Computed values

Within HSE03, a (010)-oriented HgZn2Se3 surface [Cc] (18.5 Å thin film) is found to have a calculated band gap of 1.58 eV.
Within r²SCAN, Ti6As2O [C2/m] is found to have a calculated band gap of 0.00 eV.
The (101) surface of SrPd4Si4 [I4/m] (8.0 Å film) was studied in r2SCAN+rVV10, where its calculated band gap equals 0.00 eV.
Sr3PbZr4Se12 [Pm] was studied in HSE06, where its calculated band gap equals 1.05 eV.
Within PBEsol, VGe2O6 [C2/c] is found to have a calculated band gap of 0.00 eV.
Within HISS, a (10-10)-oriented CaVGe3 surface [P63/mmc] (10.6 Å thin film) is found to have a calculated band gap of 0.00 eV.
Within HSE06, a (0001)-oriented Nb4V2Mo3 surface [P-3m1] (16.3 Å thin film) is found to have a calculated band gap of 0.00 eV.
Within sX-LDA, a thin (101)-oriented layer of BaCaAsF (~8 Å thick, indexed on the ordered crystal's axes, outermost Ca replaced by Cd) is found to have a calculated band gap of 1.44 eV.
TiAl7O12 [P1] was studied in PBEsol, where its calculated band gap equals 0.16 eV.
Within LDA+SOC, a (111)-oriented RhIn2 surface [Fm-3m] (3.6 Å thin film) is found to have a calculated band gap of 0.00 eV.
The (0001) surface of Hf6In2N [P-3m1] (5.1 Å film) was studied in PBEsol, where its calculated band gap equals 0.00 eV.
Within PBEsol+DMFT, Re4FeSi3 [I4/mcm] is found to have a calculated band gap of 0.00 eV.
A thin (001)-oriented layer of Ti2Rh3 (thickness ~8 Å, Co replacing the outermost Rh atoms) was studied in WC, where its calculated band gap equals 0.00 eV.
Within r²SCAN, CeRhP [I41md] is found to have a calculated band gap of 0.00 eV.
Within HSE06, a (001)-oriented Nb2W2Mo3 surface [C2/m] (7.0 Å thin film) is found to have a calculated band gap of 0.00 eV.
Within HSE12s+SOC, SnGeTe [P21/m] is found to have a calculated band gap of 0.00 eV.
Within PBEsol, a (110)-oriented β-Co2As2O7 surface [C2/m] (5.0 Å thin film) is found to have a calculated band gap of 0.00 eV.
Bi2Sb2S3Te3 [Pm] was studied in r2SCAN+D3(BJ), where its calculated band gap equals 0.45 eV.
Within HSE06, the (100) surface of InGa4AsSb4 [Imm2] (4.3 Å film) is found to have a calculated band gap of 1.67 eV.
HgMoNiIr [I4/mmm] was studied in r²SCAN, where its calculated band gap equals 0.00 eV.
Within HSE06, Zr2TiPt2NiGe3 [Imm2] is found to have a calculated band gap of 0.95 eV.
When bulk CaPtAs (I41md) is measured, the band gap is 0 eV (a metal, no gap). Within HSE06, a (110)-oriented CaPtAs surface [Pmc21] (7.8 Å thin film) is found to have a calculated band gap of 0.44 eV.
Within HSE06, a (10-10)-oriented Y3RhGa3Sn2 surface [P-62m] (12.4 Å thin film) is found to have a calculated band gap of 0.00 eV.
a (010)-oriented Sc3SiTe2 surface [C2/m] (6.0 Å thin film) was studied in r²SCAN, where its calculated band gap equals 0.00 eV.
Within HSE12s, a (111)-oriented Sc2Ir6B surface [Fm-3m] (4.6 Å thin film) is found to have a calculated band gap of 0.00 eV.
Within HSE03+SOC, BaIrIn2 [Cmcm] is found to have a calculated band gap of 0.00 eV.
Within SCAN+rVV10, the (11-20) surface of ScAl2Si2 [P-3m1] (10.3 Å film) is found to have a calculated band gap of 0.00 eV.
a (010)-oriented InAl2P2As surface [Cm] (6.0 Å thin film) was studied in HSE06, where its calculated band gap equals 1.19 eV.
MnFeSi [P-62m] was studied in PBEsol+DMFT, where its calculated band gap equals 0.00 eV.
Within HSE06, a (001)-oriented In3Ga2Te5 surface [I4/mmm] (15.0 Å thin film) is found to have a calculated band gap of 0.00 eV.
SrTe3 [P-421m] was studied in HISS, where its calculated band gap equals 1.33 eV.
Within HSE06, ScZr3N4 [Pm-3m] is found to have a calculated band gap of 0.00 eV.